Calculated properties

compound	space group	system	method	remark	result	experiment
monoclinic Mo2Se3Te	C2/m, No. 12	-	r2SCAN meta-GGA	-	calculated lowest direct band-gap energy E_dir 1.279 eV	Mo2Se3Te (alloy, P63/mmc): optical gap = 1.42 eV (1 layer, photoluminescence peak)
kesterite Cu2ZnSnSe4	I-4	S substituting for Se, 1 in 20	HSE12	-	calculated largest energy gap near the Fermi level 1.294 eV; calculated HOMO-LUMO gap 1.294 eV	undoped Cu2ZnSnSe4 (I-4): band gap = 1.0 eV (direct)
tetragonal LiCaAs	P4/nmm, No. 129	-	HSE06 hybrid DFT	-	lattice constant a 4.246 Å; c-axis lattice parameter 6.906 Å; density ρ 3.253 g cm⁻³; ⟨dNN⟩ 2.780 Å; shortest interatomic distance d_min 2.660 Å	-
cubic cadmium(II) telluride	-	Sn_Cd defect, sublattice concentration 1/16	SevenNet-l3i5 (machine-learned potential)	-	energy of substitution 0.89 eV	-
CrGa2Sb2	Ibam	(010) surface, 5.8 Å film	r2SCAN meta-GGA	-	E_vac − EF 4.59 eV	-
orthorhombic HfTi5NbN7	Imm2, No. 44	-	HSE06 hybrid DFT	-	density of states N(E) averaged over approximately EF ± 0.4 eV 0.323 states/eV per atom	-
KRuO4	I41/a	Cs substituting for K, 1 in 4	mBEEF	-	density of states N(E) averaged over approximately EF ± 0.4 eV 0.403 states/eV per atom; spin polarization near the Fermi level 77.07 %; net spin magnetization integrated over the cell 4 μB; maximum spin magnetic moment on a single atom 0.511 μB	-
cubic Ti6Ir7Al16	Fm-3m, No. 225	Au_Ti defect, sublattice concentration 1/6	r2SCAN meta-GGA	-	energy of substitution -0.22 eV	-
GaP	P42/mnm	(100) surface, 13.3 Å film	HSE12s	-	CBM depth below vacuum 3.76 eV	GaP (F-43m): electron affinity = 3.4 eV ((100) face, cleaned and annealed surface, UV photoemission)
monoclinic PdAu2Cu2Zn2	C2/m, No. 12	-	r2SCAN meta-GGA	-	formation energy per atom -0.20 eV atom⁻¹	-
monoclinic SbAsTe3	C2/m, No. 12	2D sheet, 2 layers thick	HSE06+D3	-	ionisation energy 4.87 eV	-
monoclinic TlInF3	C2/m, No. 12	-	DFT (PBEsol)	-	V/N 18.5 Å^3/atom	-
(001) orthorhombic Y2Al surface	Pnma, No. 62	t_film = 9.4 Å	PET-OMat-S (machine-learned potential)	-	surface energy γ 1.15 J/m2	-
(110) orthorhombic TaNbNi surface	Fmmm, No. 69	t_film = 8.4 Å	HSE06 hybrid DFT	-	density of states N(E) averaged over approximately EF ± 0.2 eV 0.630 states/eV per atom	-
φ-AgIn2	I4/mcm, No. 140	Li_In defect, sublattice concentration 1/16	HSE06 hybrid DFT	-	density of states N(E) averaged over approximately EF ± 0.4 eV 0.341 states/eV per atom	-
hexagonal LaAu3	P6_3/mmc, No. 194	-	DFT-LDA	-	density of states N(E) averaged over approximately EF ± 0.4 eV 0.403 states/eV per atom	-
monoclinic SbGaTe3	P2_1/m, No. 11	2D sheet, 1 layer thick	SCAN+rVV10	-	CBM depth below vacuum 4.59 eV	-
hexagonal V2Fe3Si	P6_3/mmc, No. 194	-	vdW-DF2	-	magnetization M 0.75 μB per atom	-
MgCd4O5	-	(001) film, about 9 Å thick, with Hg for the outermost Cd	vdW-DF3-opt1	doubtful	E_vac − EF 5.26 eV	-
Al4P3As	P3m1	(11-20) surface, 5.8 Å film	DFT-LDA	doubtful: it includes the strain energy of another functional's geometry	surface energy γ 1.00 J/m2	-
tetragonal HfNiSi2	P4/nmm, No. 129	Zn_Ni defect, sublattice concentration 1/8	r2SCAN meta-GGA	-	lattice constant a 3.665 Å; c-axis lattice parameter 8.844 Å; mean distance between the dopant and its 12 nearest neighbours 2.645 Å; volume change per atom 0.588 %	-
La2SnO5	Pbam	-	PBEsol+D3	-	V/N 13.3 Å^3/atom	-
triclinic Nb3VS12	P1, No. 1	-	r2SCAN+D3(BJ)	doubtful: it includes the strain energy of another functional's geometry	formation energy per atom -0.99 eV atom⁻¹	-
mitrofanovite Pt3Te4	R-3m, No. 166	Mo_Pt defect (next to 3 Pt and 3 Te), sublattice concentration 1/12	r2SCAN meta-GGA	-	energy of substitution 1.49 eV	-